Task: estimate the r2SCAN+D3 result for NbSe3 (P21/m).
Answer: magnetization M 0.00 μ_B/atom

Experimentally, CuLaO2 (R-3m) has a volume of 18.10 Å³/atom (diffraction).
Q: What does DFT (LDA) give for 3R-CuLaO2?
A: The cell volume per atom is 17.2 Å³ per atom.

Task: estimate the r2SCAN0 result for 7M-Ta2Ca2O7.
Answer: calculated direct band gap 6.19 eV

Q: What does LAK give for cubic Laves phase Co2Sc?
A: The magnetization M is 0.87 μ_B/atom.

Q: What does DFT (LDA) give for chalcopyrite ZnGeAs2?
A: The bulk modulus B is 74 GPa.

Q: What does SCAN give for Pb2KCl5 (P21/c) (remark: it relaxed far from the starting structure)?
A: The bulk modulus B is 25 GPa.

When FeCO3 (R-3c) is measured, a = 4.72, c = 15.46 Å (siderite, about 95% FeCO3).
Q: What does r2SCAN0 give for siderite (FeCO3) (R-3c)?
A: The unit cell dimension a is 4.667 Å and the unit cell dimension c is 15.294 Å.

As measured, TiPd3 (P63/mmc) has a formation enthalpy of -260 kJ/mol (powder, direct synthesis calorimetry).
Task: estimate the DFT-PBEsol result for D024 TiPd3 (P63/mmc).
Answer: formation energy -0.69 eV/atom

Q: What does DFT-PBEsol give for NbS2Cl2 (C2/m)?
A: The formation energy is -1.12 eV/atom.

As measured, PbCsCl3 (Pm-3m) has a volume of 35.22 Å³/atom (diffraction).
Task: estimate the BEEF-vdW result for cubic perovskite PbCsCl3.
Answer: cell volume per atom 38.7 Å³ per atom

As measured, KHF2 (I4/mcm) has a highest zone-centre phonon of 1450 cm⁻¹ (infrared absorption between 90 and 293 K).
Task: estimate the vdW-DF2 result for alpha-KHF2 (remark: without LO-TO splitting).
Answer: highest phonon wavenumber at q = 0 (without LO–TO splitting) 1237 cm⁻¹

As measured, AlAs (F-43m) has a = 5.66 Å (298 K).
Q: What does vdW-DF2 give for zinc-blende AlAs (F-43m)?
A: The unit cell dimension a is 5.828 Å.

Q: What does PBE0 give for AlCaSiN3 (Cc)?
A: The cell volume per atom is 11.7 Å³ per atom.

As measured, Sb2Te3 (R-3m) has a shear modulus of 18 GPa (polycrystal, 300 K, resonant ultrasound) and a Young's modulus of 45 GPa (polycrystal, 300 K, resonant ultrasound).
Task: estimate the vdW-DF2 result for rhombohedral Sb2Te3 (R-3m).
Answer: rigidity modulus μ of the isotropic aggregate 12.5 GPa, Young's modulus of a randomly oriented polycrystal 31.2 GPa, isotropic Poisson ratio ν 0.248, C11 53.9 GPa, C12 13.8 GPa and C13 12.2 GPa

Experimentally, Dy2S3 (Pnma) has a volume of 21.38 Å³/atom (diffraction).
Q: What does DFT-PBE give for Dy2S3 (Pnma)?
A: The cell volume per atom is 21.6 Å³ per atom.

Task: estimate the vdW-DF2 result for Al2Gd (Fd-3m).
Answer: spin moment per Gd atom 7.13 μB

Experimentally, HgSb4S8 (C2/c) has a band gap of 1.6 eV (295 K, p-type).
Q: What does r2SCANh give for HgSb4S8 (C2/c)?
A: The calculated electronic band gap is 2.17 eV.

Experimentally, CuSr2O2Cl2 (I4/mmm) has a static permittivity of 8.3 (quoted experimental value).
Task: estimate the PBE0 result for CuSr2O2Cl2 (I4/mmm).
Answer: static dielectric constant κ 9.9

Experiment gives Ni (Fm-3m) a saturation moment per atom of 0.6 μB (bulk value).
Task: estimate the optB86b-vdW result for Ni (Fm-3m).
Answer: magnetization M 0.64 μ_B/atom

Experiment gives CoO (Fm-3m) a zone-centre LO phonon of 520 cm⁻¹ (rock-salt, neutron scattering).
Q: What does DFT (LDA) give for rock-salt CoO (Fm-3m) (remark: the same as without the splitting, since it is a metal in LDA)?
A: The maximum Gamma-point phonon wavenumber with the LO-TO correction is 376 cm⁻¹.

Task: estimate the DFT (r2SCAN) result for Li2GeO3 (Cmc21).
Answer: Young's modulus of a randomly oriented polycrystal 113 GPa, isotropic Poisson ratio ν 0.256, C11 138 GPa, C12 47.0 GPa, C13 50.9 GPa and C33 139 GPa

Task: estimate the HSEsol result for NbCsB2O6 (Pmn21).
Answer: formation energy -2.66 eV/atom

Experiment gives Hg3AsS4Br (P63mc) a = 7.43, c = 9.364 Å (hexagonal).
Task: estimate the optB88-vdW result for Hg3AsS4Br (P63mc).
Answer: unit cell dimension a 7.579 Å and unit cell dimension c 9.339 Å

Experiment gives AlLiO2 (P41212) a formation enthalpy of -1190 kJ/mol (298 K, Kubaschewski's thermochemical tables).
Task: estimate the MS2 result for tetragonal gamma-AlLiO2.
Answer: formation energy -2.81 eV/atom